At the r²SCAN level, ordered CdSe₀.₂₅Te₀.₇₅ (No. 6) (-1.5% biaxial strain parallel to (001)) shows a volume per atom of 33.1 Å³ per atom.
At the r²SCAN+D3(BJ) level, Hf₂Sn₃S₄Se₆ (No. 156) shows a volume per atom of 24.6 Å³ per atom.
At the PET-OMAD-S+D3(BJ) (machine-learned potential) level, Sr3PBr3 (Pm-3m) shows a volume per atom of 31.5 Å³ per atom.
According to GGA-PBEsol, RuNiRh (No. 107) has a volume per atom of 12.5 Å³ per atom.
At the LDA level, PdNiGe (No. 129) (uniaxial [001] strain of -1%) shows a volume per atom of 12.9 Å³ per atom.
At the BEEF-vdW level, Pb₂SnSSe₂ (No. 164) (-1% biaxial strain parallel to (101̄0)) shows a volume per atom of 28.8 Å³ per atom.
According to LDA, SiGe₈C (No. 160) has a volume per atom of 20.2 Å³ per atom.
At the r²SCAN level, CdO (No. 160) shows a volume per atom of 16.3 Å³ per atom. Experimentally, CdO (Fm-3m) has a volume of 12.95 Å³/atom (diffraction).
According to PET-OMat-S+D3(BJ) (machine-learned potential), Mg3MnSe2Te2 (R3m) (remark: not the ground state) has a volume per atom of 28.7 Å³ per atom.
At the GGA-PBEsol level, ordered BaMg₀.₂₅Zn₀.₇₅Ge (No. 121) shows a volume per atom of 25.9 Å³ per atom.
At the SOGGA level, HfZrSnC (No. 186) shows a volume per atom of 17.1 Å³ per atom.
At the PET-MAD-S 1.6 (machine-learned potential) level, D019 Ti3In (P63/mmc) shows a volume per atom of 18.0 Å³ per atom.
At the HSE06 level, GeSi₈C (No. 160) (+0.5% biaxial strain parallel to (101̄0)) shows a volume per atom of 18.5 Å³ per atom.
At the GAM level, Mg₂GeO₄ (No. 74) (uniaxial [001] strain of +2%) shows a volume per atom of 10.7 Å³ per atom. When unstrained Mg2GeO4 (Fd-3m) is measured, the volume is 10.01 Å³/atom (diffraction).
At the MACE-MPA-0 (machine-learned potential) level, Cs₂KOI (No. 123) shows a volume per atom of 38.7 Å³ per atom.
According to r²SCAN+D4, ordered Hg₀.₂₅Cd₀.₇₅S₀.₂₅Te₀.₇₅ (No. 160) has a volume per atom of 32.3 Å³ per atom.
According to r²SCAN, ordered Ga₀.₅Al₁.₅NAs (No. 8) has a volume per atom of 15.7 Å³ per atom.
According to PET-OMat-S+D3(BJ) (machine-learned potential), orthorhombic perovskite BaTiO₃ has a volume per atom of 13.1 Å³ per atom. When it is measured, the volume is 12.87 Å³/atom (diffraction).
According to WC, BaPb2MgO (P4/mmm) has a volume per atom of 26.8 Å³ per atom.
According to GGA-PBEsol, ordered Cd₀.₅Hg₀.₂₅Zn₀.₂₅Se₀.₇₅S₀.₂₅ (No. 25) (-2.4% biaxial strain parallel to (001)) has a volume per atom of 25.3 Å³ per atom.
At the r²SCAN level, Hg2Zn3S5 (R3m) (+1% uniaxial strain along [11-20]) shows a volume per atom of 22.1 Å³ per atom.
According to PET-OMAD-S (machine-learned potential), LiVF₆ (No. 12) (uniaxial [001] strain of -2.4%) has a volume per atom of 13.0 Å³ per atom.
At the HSE06 level, Na3Ta2BiO9 (P-3m1) shows a volume per atom of 12.7 Å³ per atom.
At the GGA-PBEsol level, Ag₂AsS₃ (No. 44) shows a volume per atom of 21.5 Å³ per atom.